Simulation summary

We ran HSE on BiInWO6 in Pna21 and found that its calculated least direct gap is 3.79 eV. We ran r2SCANh on Na3AgAu2Se3 in C2/m and found that its calculated least direct gap is 2.96 eV, its calculated band gap with spin-orbit coupling is 2.73 eV, its density is 5.61 g/cm³ and its energy above competing phases is 27 meV/atom. We ran PBE0 on KNaMg2H2F4 in Immm and found that its calculated least direct gap is 7.58 eV and its density is 2.58 g/cm³. When triclinic HgO8SmW2 in #2 is calculated with HSE (remark: 4f levels left out), the calculated least direct gap is 3.99 eV and the calculated band gap with spin-orbit coupling is 3.91 eV. We ran HSE on Te3Se in C2 and found that its calculated least direct gap is 0.86 eV. When monoclinic As3Cd2Ge2P in #5 is calculated with HSE, the calculated least direct gap is 0.82 eV. When monoclinic B2Be2O5 in #5 is calculated with HSE, the calculated least direct gap is 8.50 eV. We ran HSE on tetragonal GeIn2Se in #122 and found that its calculated least direct gap is 0.49 eV. We ran HSE on orthorhombic O4Sc4Se3 in #38 and found that its calculated least direct gap is 1.37 eV. When hexagonal AlN in #184 is calculated with HSEsol, the calculated least direct gap is 4.59 eV, the density is 2.68 g/cm³ and the energy above competing phases is 215 meV/atom. When AlN (F-43m) is measured, the smallest direct gap is 5.93 eV (film, spectroscopic ellipsometry). When AlN (P63mc) is measured, the density is 3.3 g/cm³ (ceramic, AlN > 97%). We ran r2SCAN+rVV10 on trigonal As2Mg2S3Te2 in #164 and found that its calculated least direct gap is 1.50 eV. We ran HSE on tetragonal Cu3Ga3Ge4Hg2Te16 in #81 and found that its calculated least direct gap is 1.13 eV, its density is 5.88 g/cm³ and its energy above competing phases is 23 meV/atom. When orthorhombic Bi2Se3 in #70 is calculated with HSE, the calculated least direct gap is 1.06 eV. When Bi2Se3 (tetradymite, R-3m) is measured, the band gap is 0.27 eV (298 K). We ran HSE on K2CaSiS4 in Pc and found that its calculated least direct gap is 4.22 eV and its density is 2.10 g/cm³. We ran HSE on zinc-blende InP and found that its calculated least direct gap is 1.35 eV. Experiment gives it a band gap of 1.29 eV (298 K). We ran HSE on rhombohedral (NO)F·3HF in #146 and found that its calculated least direct gap is 5.62 eV.